DFT results

According to MS-PBEl, ScSi<sub>2</sub> (Cmcm, #63) has a mean density of states in a window of roughly ±0.2 eV centred on E<sub>F</sub> of 0.363 states/eV per atom.
At the OFR2 level, InGa<sub>2</sub>Sn (P4/mmm, #123) shows a mean density of states in a window of roughly ±0.2 eV centred on E<sub>F</sub> of 0.439 states/eV per atom.
At the r²SCAN+D3(BJ) level, NbS<sub>2</sub>F<sub>2</sub> (P-1, #2) shows a calculated band-gap energy of 1.80 eV.
At the LDA level, Na<sub>2</sub>In<sub>2</sub>SeTe<sub>3</sub> (C2, #5) shows a calculated band-gap energy of 1.27 eV.
According to HSE06, BaSrAlGe (Amm2, #38) (remark: without LO-TO splitting) has a maximum zone-center phonon frequency (no LO-TO splitting) of 259 cm^-1.
According to LDA, VCr<sub>2</sub> (Fd-3m, #227) has a frequency of the lowest Γ-point optical mode (negative values denote imaginary frequencies) of 207.3 cm^-1.
According to PBEsol, CaAl<sub>3</sub>Zn (I4mm, #107) has a bulk modulus K of 66 GPa.
At the r2SCAN level, Ag<sub>2</sub>HgGeS<sub>2</sub>TeSe (P1, #1) (remark: without LO-TO splitting) shows a maximum zone-center phonon frequency (no LO-TO splitting) of 361 cm^-1.
According to LDA, CsClF<sub>2</sub> (R-3m, #166) has an electron effective mass of 1.47 m₀.
According to PBEsol, CoNiGa<sub>2</sub> (P4/mmm, #123) has a cell volume per atom of 11.7 Å³ per atom.
At the r2SCAN level, K<sub>2</sub>Ca<sub>2</sub>BiAs (P4mm, #99) (ε<sub>biax</sub> = +0.75% in the (001) plane) shows a cell volume per atom of 37.3 Å³ per atom.
At the PBEsol level, Zn2OS (I-42d) shows a directionally averaged hole effective mass (harmonic mean) of 0.423 m₀, an isotropic shear modulus μ (Hill approximation) of 36.78 GPa, a VRH Young's modulus of 98.96 GPa, a C<sub>11</sub> of 131.7 GPa, a C<sub>12</sub> of 91.66 GPa and a C<sub>13</sub> of 93.80 GPa.
At the PBEsol level, CsTl<sub>2</sub>NbTe<sub>4</sub> (I-42m, #121) shows a C<sub>33</sub> of 22.98 GPa, a C<sub>44</sub> of 3.50 GPa, a Poisson's ratio (Voigt–Reuss–Hill average) of 0.341, an isotropic aggregate V<sub>P</sub> of 1.958 km s⁻¹, a transverse sound velocity v<sub>t</sub> of the polycrystalline aggregate of 0.962 km s⁻¹ and a Θ<sub>D</sub> (elastic) of 95.81 K.
At the HISS level, Pb<sub>5</sub>S<sub>2</sub>Se<sub>2</sub>Te (R3m, #160) shows a cell volume per atom of 28.9 Å³ per atom.
At the PBEsol level, In4NP2Bi (P3m1) shows an isotropic shear modulus μ (Hill approximation) of 16.90 GPa, a VRH Young's modulus of 46.32 GPa, a C<sub>11</sub> of 83.54 GPa, a C<sub>12</sub> of 46.29 GPa, a C<sub>13</sub> of 42.87 GPa and a C<sub>33</sub> of 108.0 GPa.
According to PBEsol, HfZrCGe (P-6m2, #187) (remark: without LO-TO splitting) has a maximum zone-center phonon frequency (no LO-TO splitting) of 587 cm^-1.
According to SevenNet-l3i5 (machine-learned potential), MnInAl (P4<sub>2</sub>/mmc, #131) (remark: not the ground state) has a cell volume per atom of 18.7 Å³ per atom.
At the vdW-DF-cx level, RhZnCu<sub>4</sub> (F-43m, #216) shows an enthalpy of formation of 0.02 eV atom⁻¹.
At the PBEsol level, SrAl<sub>2</sub>C<sub>2</sub> (P-3m1, #164) (ε<sub>biax</sub> = +1% in the (0001) plane) shows a cell volume per atom of 14.1 Å³ per atom.
At the PBEsol level, Zn<sub>2</sub>Cd<sub>2</sub>SSe<sub>2</sub>Te (Amm2, #38) shows a lattice constant a of 4.152 angstrom, a unit cell dimension b of 8.299 angstrom, a c-axis lattice parameter of 11.91 angstrom, a volumetric mass density of 5.449 g/cm^3 and a mean distance to the closest neighbouring atom of 2.475 angstrom.
According to PBEsol, monoclinic HfO<sub>2</sub> (P2<sub>1</sub>/c, #14) (pressure: 4 GPa) has a calculated direct band gap of 4.154 eV. When HfO2 (monoclinic, P21/c) at ambient pressure is measured, the smallest direct gap is 5.61 eV (powder, 300 K, diffuse reflectance).
According to WC, BaC<sub>2</sub>N<sub>2</sub>S<sub>2</sub> (C2/c, #15) (remark: doubtful: it includes the strain energy of another functional's geometry) has an enthalpy of formation of -0.46 eV atom⁻¹.
At the HSE06 level, ordered Mg<sub>0.75</sub>Zn<sub>0.25</sub>O (P3m1, #156) shows a calculated band-gap energy of 3.74 eV.
At the HSE06 level, SnPbIn2KRb (No. 44) shows an enthalpy of formation of -0.23 eV atom⁻¹.
According to LDA, Nb<sub>4</sub>InC<sub>2</sub>O (P-6m2, #187) has a mean density of states in a window of roughly ±0.2 eV centred on E<sub>F</sub> of 0.403 states/eV per atom.
According to PBEsol, SbInO<sub>3</sub> (R3c, #161) has a cell volume per atom of 15.0 Å³ per atom.
According to LDA, K<sub>2</sub>TlCl<sub>3</sub> (Immm, #71) (ε<sub>biax</sub> = +0.5% in the (100) plane) has an energy relative to the unstrained structure of 0.193 meV per atom and a mean in-plane normal stress in the tension-positive convention of 0.209 GPa.
At the PET-OMat-S (machine-learned potential) level, LaAu<sub>4</sub>Sb (F-43m, #216) shows an isotropic shear modulus μ (Hill approximation) of 7.32 GPa, a VRH Young's modulus of 21.42 GPa, a C<sub>11</sub> of 100.7 GPa, a C<sub>12</sub> of 92.43 GPa, a C<sub>44</sub> of 10.74 GPa and a Poisson's ratio (Voigt–Reuss–Hill average) of 0.463.
At the r2SCAN level, β-NbNO shows a cell volume per atom of 10.7 Å³ per atom. Experiment gives it a volume of 10.65 Å³/atom (diffraction).
According to mTASK, CdBeZn<sub>2</sub>S<sub>4</sub> (R3m, #160) has an electron effective mass of 0.28 m₀.
At the PBEsol level, Zn<sub>2</sub>HfO<sub>4</sub> (Pbam, #55) shows a directionally averaged hole effective mass (harmonic mean) of 1.414 m₀, an isotropic shear modulus μ (Hill approximation) of 59.84 GPa, a VRH Young's modulus of 160.6 GPa, a Poisson's ratio (Voigt–Reuss–Hill average) of 0.342 and an isotropic aggregate V<sub>P</sub> of 5.720 km s⁻¹.
At the HSE06 level, alpha-BeO (ε<sub>biax</sub> = +2% in the (10-10) plane) shows a calculated direct band gap of 9.156 eV. Experiment gives unstrained BeO (wurtzite, P63mc) a band gap of 10.5 eV (approximate value).